First-principles data

Calculations on RbLi2Bi in Pmmn (in the unit cell of CsLi2Bi) with HSE06 yield a max. Γ phonon freq. (computed cell) of 363.8 cm-1.
With r2SCAN, we obtain for Ba2CdSe2F2 in P-4m2 a calculated band gap of 2.39 eV.
Measurements on unstrained Sr2CuO3 (Immm) find a volume of 14.54 Å³/atom (diffraction). Calculations on distrontium cuprate (Sr2CuO3) in Immm (ε_[001] = -2%, uniaxial) with HISS yield a mean atomic volume of 14.2 Å³/atom.
With r2SCAN, we obtain for In3Al2GaP5Bi in Cm a direction-averaged hole mass m_h (harmonic mean) of 0.178 m₀, a max. Γ phonon freq. (computed cell) of 427.8 cm-1 and a formation energy referenced to the Cm phases of In3Al3P5Bi and In3Ga3P5Bi of 1.661 meV/atom.
With MS-B86bl, we obtain for Co2SnGe2 in P-3m1 an enthalpy of formation of -0.07 eV per atom.
With PBEsol, we obtain for ordered Mg0.75Zn0.25O in Cmmm (under 8 GPa) a lowest ω_opt(Γ) (< 0 if imaginary) of 175.0 cm-1, a mean κ_lat (T = 300 K) of 26.42 W/(m·K) and an average lattice thermal conductivity of the isotopically pure crystal at 300 K of 27.85 W/(m·K).
With LDA, we obtain for Hf4AlSiC2 in P-6m2 a density of states within about 0.2 eV of the Fermi energy of 0.379 states/eV per atom.
Calculations on Rb2NbSeCl5 in I4mm (under 2 GPa) with PBEsol (remark: doubtful) yield an orientationally averaged electronic relative permittivity ε_r,∞ of 4.357 and a directionally averaged long-wavelength refractive index of 2.087.